{"formula": "monoclinic CdCu2SSeSiTe2", "sg": "Cm", "case": "[100]–[010] shear strain: +3.6%", "xc": "DFT (r2SCAN)", "calculated lowest direct bandgap [eV]": 0.635}
{"formula": "tetragonal VW2Zr", "sg": "P4/mmm", "xc": "optPBE-vdW", "lowest zone-center optical phonon frequency (negative if imaginary) [cm^-1]": 87.27}
{"formula": "trigonal MgSe2Te4Zn5", "sg": "P3m1", "xc": "PET-OMAD-S (machine-learned potential)", "remark": "without LO-TO splitting", "highest-frequency Γ mode without LO–TO splitting [cm^-1]": 274}
{"formula": "tetragonal CS3Y4", "sg": "I4/mmm", "xc": "DFT (r2SCAN)", "e-ph resistivity at room temperature (I ∥ ab) [uOhm cm]": 24.13, "300 K lattice-scattering resistivity along c [uOhm cm]": 33.44, "electron-phonon coupling constant λ": 0.469, "300 K electron mean free path [nm]": 6.633}
{"formula": "tetragonal Au6CdPd", "sg": "I4/mmm", "case": "under 6 GPa pressure", "xc": "PET-OMat-S (machine-learned potential)", "mean atomic volume [Å^3/atom]": 17}
{"formula": "InAuI2", "sg": "C2/m", "case": "-1% uniaxial strain along [100]", "xc": "MACE-MPA-0 (machine-learned potential)", "mean atomic volume [Å^3/atom]": 42}
{"formula": "orthorhombic Cd5Te7Zn2", "sg": "Imm2", "xc": "DFT (r2SCAN)", "E_f [eV atom⁻¹]": -0.6}
{"formula": "tetragonal Cu2LuO2ScSe2", "sg": "P4mm", "xc": "DFT-PBEsol", "remark": "doubtful", "⟨ε∞⟩": 9.656, "mean long-wavelength refractive index": 3.107}
{"formula": "trigonal BFS", "sg": "P3m1", "xc": "rev-vdW-DF2", "E_f [eV atom⁻¹]": -1.6}
{"formula": "L12 InPt3", "sg": "Pm-3m", "case": "+2.4% uniaxial deformation along [001]", "xc": "hybrid DFT (HSE06)", "lowest zone-center optical phonon frequency (negative if imaginary) [cm^-1]": 98.99}
{"formula": "orthorhombic Al2GaInN4", "sg": "Amm2", "xc": "DFT-PBEsol", "remark": "without LO-TO splitting", "highest-frequency Γ mode without LO–TO splitting [cm^-1]": 723}
{"formula": "orthorhombic Ag2PdPt5", "sg": "Immm", "xc": "EAM (force field)", "mean atomic volume [Å^3/atom]": 15}
{"formula": "NiAs-type CuSn", "sg": "P6_3/mmc", "case": "ε_biax = -1% in the (0001) plane", "xc": "DFT (r2SCAN)", "lowest zone-center optical phonon frequency (negative if imaginary) [cm^-1]": 111.5}
{"formula": "Cu2HgPbSe4", "sg": "I-42m", "xc": "DFT (r2SCAN)", "crystallographic density Dx [g cm⁻³]": 6.912, "⟨dNN⟩ [Å]": 2.486, "cell length a [Å]": 5.903, "unit cell dimension c [Å]": 11.73, "Pb-site bond length averaged over the 4 nearest neighbours [Å]": 2.733}
{"formula": "orthorhombic GeS8V3", "sg": "Immm", "xc": "PBEsol+DMFT", "largest screened d-shell local moment in the paramagnetic phase [μB]": 1.091, "largest instantaneous d-shell moment m_inst [μB]": 1.987, "mass enhancement m*/m": 2.021}
{"formula": "hexagonal Cl2CsI", "sg": "P6_3/mmc", "case": "same cell size and shape as RbICl2", "xc": "DFT-PBEsol", "⟨ε∞⟩": 2.704, "mean long-wavelength refractive index": 1.644, "refractive index difference ne − no": 0.419, "experiment": "unstrained Cl2CsI (R-3m): refractive index 1.611 (at 589 nm, in the basal plane)"}
{"formula": "cubic Na2Rh", "sg": "Fm-3m", "xc": "optB88-vdW", "lowest zone-center optical phonon frequency (negative if imaginary) [cm^-1]": 176.3}
{"formula": "trigonal Al3NP2", "sg": "P3m1", "case": "ε_biax = -3% in the (0001) plane", "xc": "PET-OMat-S+D3(BJ) (machine-learned potential)", "mean atomic volume [Å^3/atom]": 16}
{"formula": "trigonal Al2In2N3P", "sg": "P3m1", "xc": "DFT (r2SCAN)", "cell length a [Å]": 3.425, "unit cell dimension c [Å]": 11.68, "crystallographic density Dx [g cm⁻³]": 4.992, "⟨dNN⟩ [Å]": 2.034}
{"formula": "hexagonal Se2Ti", "sg": "P6_3mc", "xc": "HSE06+D3(BJ)", "D(E) averaged from about 0.2 eV below to about 0.2 eV above EF [states/eV per atom]": 0.193}
{"formula": "orthorhombic CsCuO2", "sg": "Cmcm", "xc": "DFT (LDA)", "mean atomic volume [Å^3/atom]": 20, "experiment": "volume 21.59 Å³/atom (diffraction)"}
{"formula": "tetragonal Al2CuLaZn", "sg": "I-4m2", "xc": "PET-MAD-S 1.6 (machine-learned potential)", "bulk modulus B [GPa]": 84}
{"formula": "Zr2RuZn", "sg": "P4/mmm", "case": "on the lattice of Ti2RuZn", "xc": "vdW-DF3-opt1", "D(E) averaged from about 0.2 eV below to about 0.2 eV above EF [states/eV per atom]": 0.459, "average Fermi velocity [10⁵ m/s]": 3.944}
{"formula": "CdGa2SiO6", "sg": "P-3m1", "xc": "SevenNet-l3i5+D3(BJ) (machine-learned potential)", "E_f [eV atom⁻¹]": -1.7}